hexagonal lithium peroxide, +4.5% [0001]/[11-20] shear strain by DFT (r2SCAN) (remark: without LO-TO splitting) => highest Γ-point phonon frequency 837 cm^-1; vs lab value: unstrained LiO (P63/mmc): highest zone-centre phonon = 790 cm⁻¹ (powder, Raman)
Rb2Ba2BiSb in P-4m2 by PBE0 (remark: without LO-TO splitting) => highest Γ-point phonon frequency 110 cm^-1
zincblende aluminum phosphide in F-43m, [111] axis strained uniaxially by +1.2% by DFT (r2SCAN) (remark: without LO-TO splitting) => highest Γ-point phonon frequency 437 cm^-1; vs lab value: unstrained AlP (F-43m): zone-centre TO phonon = 54.3 meV
W in Pm-3n, +2.4% biaxial strain in the (110) plane, other dimensions held by DFT-PBEsol (remark: without LO-TO splitting) => highest Γ-point phonon frequency 232 cm^-1
TiNb5 in Cmmm by SevenNet-l3i5 (machine-learned potential) (remark: doubtful: it relaxed to a cell whose proportions differ from the given one's by over 8%; without LO-TO splitting) => highest Γ-point phonon frequency 201 cm^-1
Al₃Pt₂Mo₂Ti in P4mm by DFT-PBEsol (remark: without LO-TO splitting) => highest Γ-point phonon frequency 365 cm^-1
PbMg₂GePAs₃ in P1 by hybrid DFT (HSE06) (remark: without LO-TO splitting) => highest Γ-point phonon frequency 361 cm^-1
orthorhombic tin monosulfide in Pnma, biaxially strained by -1.2% in the (010) plane by DFT (r2SCAN) (remark: without LO-TO splitting) => highest Γ-point phonon frequency 295 cm^-1